Simulation summary

MACE-MPA-0 (machine-learned potential) run on Sc-Rh-Zn-Ga compound Sc2Rh4ZnGa in #123 finished: K0 = 164 GPa
LDA run on MgSO4 in #63 finished: K0 = 84 GPa [expt.: bulk modulus 64.11 GPa (neutron powder diffraction to 6.4 GPa at room temperature)]
PBEsol run on calcium zinc aluminum silicide (CaZn2AlSi) in #119 finished: K0 = 73 GPa
MACE-MPA-0 (machine-learned potential) run on tantalum vanadium carbide (TaVC2) in #59 finished: K0 = 316 GPa